Simulation summary

PtIrMoW (space group Pmm2) by revPBE => density of states N(E) averaged over approximately E_F ± 0.2 eV 0.514 states/eV per atom, average v_F 5.299 10⁵ m/s
cubic HfPbO3 by revPBE => cell volume per atom 14.7 Å^3/atom; vs experiment: HfPbO3 (Pbam): volume 13.97 Å³/atom (diffraction)